Computed values

crystal & symmetry & case & functional & remark & result & expt. \\
\hline
Li$_{2}$NaSb & R3m & - & hybrid DFT (HSE06) & - & ΔE$_{f}$ -0.6 eV atom⁻¹ & - \\
PdIr & P-6m2 & - & DFT (r2SCAN) & - & electronic DOS in a window of about ±0.2 eV centered on the Fermi energy 1.685 states/eV per atom; mean magnitude of the group velocity on the Fermi surface 3.007 10⁵ m/s; polycrystalline shear modulus in the Voigt-Reuss-Hill approximation 77.97 GPa; modulus of elasticity (Hill average) 213.8 GPa; elastic stiffness c11 434.2 GPa; elastic stiffness c12 221.7 GPa & - \\
AlNaP$_{2}$Se$_{3}$S$_{3}$ & P1 & - & M08-SO & - & calculated E$_{gap}$ 5.5 eV & - \\
Zn$_{2}$InZr & I-4m2 & - & DFT (r2SCAN) & - & ρλ perpendicular to the c-axis 10.46 10⁻¹⁶ Ω m²; ρλ figure of merit for c-axis transport 7.479 10⁻¹⁶ Ω m² & - \\
Ni3Sn-type Al$_{3}$La & P6$_{3}$/mmc & - & hybrid DFT (HSE06) & doubtful & electronic DOS in a window of about ±0.2 eV centered on the Fermi energy 0.281 states/eV per atom & - \\
Rb2LiYCl6 & Fm-3m & - & DFT (PBEsol) & - & lowest q = 0 optical phonon frequency ν$_{opt}$ (minus sign if imaginary) -35.41 1/cm & - \\
Al$_{4}$As$_{3}$Sb & Pmm2 & - & GFN1-xTB (tight binding) & - & lowest q = 0 optical phonon frequency ν$_{opt}$ (minus sign if imaginary) -29.15 1/cm & - \\
Zr$_{2}$S & P6$_{3}$/mmc & under uniaxial strain of +1.5% in the [0001] direction & DFT-LDA & without LO-TO splitting & highest phonon wavenumber at q = 0 (without LO–TO splitting) 326 1/cm & - \\
ZrOHI & R-3m & - & r²SCAN+D3(BJ)-ATM & - & cell volume per atom 16 Å³ per atom & - \\
ZnS & P3m1 & -0.5% biaxial strain in the (10-10) plane & DFT (PBEsol) & - & cell volume per atom 19 Å³ per atom & unstrained ZnS (P63mc): volume = 19.81 Å³/atom (diffraction) \\
AgLi$_{2}$NaI$_{4}$ & I-42m & under uniaxial strain of -4.5% in the [110] direction & TPSSh & - & calculated min. direct gap 4.022 eV & - \\
In$_{3}$ScSr$_{2}$O$_{8}$ & Cm & - & r²SCAN+D3(BJ)-ATM & - & ⟨ε$_{∞}$⟩ 4.231; directionally averaged long-wavelength refractive index 2.057 & - \\
In$_{7}$As$_{5}$Sb$_{2}$ & I-4m2 & - & PET-OMat-S (machine-learned potential) & - & cell volume per atom 32 Å³ per atom & - \\
GaAgSe$_{2}$ & P-4m2 & - & DFT (PBEsol) & - & lowest q = 0 optical phonon frequency ν$_{opt}$ (minus sign if imaginary) 37.84 1/cm & - \\
NbHf$_{2}$TiC$_{4}$ & Pmm2 & - & HISS & - & calculated E$_{gap}$ 0.0 eV & - \\
CuHf & P4/nmm & - & MACE-MPA-0 (machine-learned potential) & - & elastic stiffness c44 63.67 GPa; Hill-averaged Poisson ratio 0.312; aggregate compressional wave velocity V$_{P}$ 4.180 km/s; transverse sound velocity v$_{t}$ of the polycrystalline aggregate 2.185 km/s; θ$_{D}$ from the mean sound velocity 283.9 K & - \\